First-principles data

monoclinic Ga2Al2As3Bi [Pm], +1.5% biaxial strain in the (001) plane | DFT (PBE) | volume 26.6 Å³ per atom
MoNbTe4 [P-6m2] | rev-vdW-DF2 | volume 25.9 Å³ per atom
MgCdZn2O4 [Cm], -1.5% uniaxial strain along [010] | PW91 | volume 13.3 Å³ per atom
cubic SnZrO3 [Pm-3m] | SevenNet-0 (machine-learned potential) | volume 14.8 Å³ per atom
6H-carborundum, started as P63mc (form 1) | MACE-MPA-0 (machine-learned potential) | volume 10.6 Å³ per atom [experimental value: volume = 10.36 Å³/atom (6-layer polytype, diffraction)]
B2 LiMg | DFT (r2SCAN) | volume 20.3 Å³ per atom
monoclinic lanthanum scandium oxide (LaScO3) [C2/m], -1.5% biaxial strain in the (100) plane | MACE-MPA-0 (machine-learned potential) | volume 16.3 Å³ per atom [experimental value: unstrained LaScO3 (Pnma): volume = 13.31 Å³/atom (diffraction)]
trigonal SnMoS3Se [P3m1], at 1.5 GPa | r²SCAN+rVV10 | volume 20.5 Å³ per atom
tetragonal ZrCd2 [I4/mmm], +3% biaxial strain in the (001) plane | DFT (PBEsol) | volume 20.9 Å³ per atom
monoclinic RbCuFeO2 [C2/m] | PBE+U | volume 19.2 Å³ per atom
orthorhombic lead zirconium oxide (PbZrO3) [Amm2], +0.5% biaxial strain in the (010) plane | DFT (PBEsol) | volume 14.6 Å³ per atom [experimental value: unstrained PbZrO3 (Amm2): volume = 14.36 Å³/atom (diffraction)]
trigonal PbMgSeTe [P3m1] | DFT (PBEsol) | volume 34.2 Å³ per atom
trigonal VSnTe4 [P3m1] | PBE+D3(BJ) | volume 27.7 Å³ per atom
hexagonal Zr2Mn12As7 [P-6] | DFT (PBE) | volume 14.2 Å³ per atom
tetragonal KMoO4 [I41/a] | DFT (PBE) | volume 17.2 Å³ per atom
SnGeC14 [P-4m2], -0.5% biaxial strain in the (001) plane | RPBE+D3 | volume 7.6 Å³ per atom
ScInAlN3 [Imm2] | DFT (PBEsol) | volume 10.7 Å³ per atom
hexagonal AlGa5N6 [P-6m2] | PBE+D3(BJ) | volume 15.4 Å³ per atom
monoclinic YInAl2N4 [C2/m] | DFT (PBEsol) | volume 10.8 Å³ per atom
triclinic In2Ga3AsN4 [P1], +2.4% uniaxial strain along [001] | GFN1-xTB (tight binding) | volume 16.0 Å³ per atom
cubic iron diselenide (FeSe2) [Pa-3] | PBE+D3(BJ) | volume 15.5 Å³ per atom [experimental value: FeSe2 (Pnnm): volume = 16.58 Å³/atom (diffraction)]
HgZnSSe [R3m], +2% biaxial strain in the (0001) plane | DFT (PBEsol) | volume 24.3 Å³ per atom
HgCdSe2 [P3m1] | DFT (PBEsol) | volume 28.6 Å³ per atom
AlTaC2 [P63mc] | DFT (LDA) | volume 12.6 Å³ per atom
Sc2GaAlO6 [P-6m2] | SevenNet-0 (machine-learned potential) | volume 11.0 Å³ per atom
monoclinic Ge2Si5C5 [Cm] | rVV10 | volume 16.0 Å³ per atom
cubic K3LuI6 [Fm-3m] | DFT (PBE) | volume 50.3 Å³ per atom
Cd3Hg2ZnTe6 [P3m1] | DFT (PBEsol) | volume 33.2 Å³ per atom
rutile-type zirconium oxide | rigid-ion Morse (force field) | volume 12.8 Å³ per atom [experimental value: ZrO2 (P21/c): volume = 11.88 Å³/atom (diffraction)]
β-Ti3Au, +1% biaxial strain in the (001) plane | DFT (PBEsol) | volume 16.2 Å³ per atom [experimental value: unstrained Ti3Au (Pm-3n): volume = 16.54 Å³/atom (diffraction)]
monoclinic PdNi3GeSi3 [Pm], at 4 GPa | PET-OMat-S (machine-learned potential) | volume 12.9 Å³ per atom
YGa2AlN4 [Pm], -1.6% biaxial strain in the (001) plane | DFT (LDA) | volume 12.1 Å³ per atom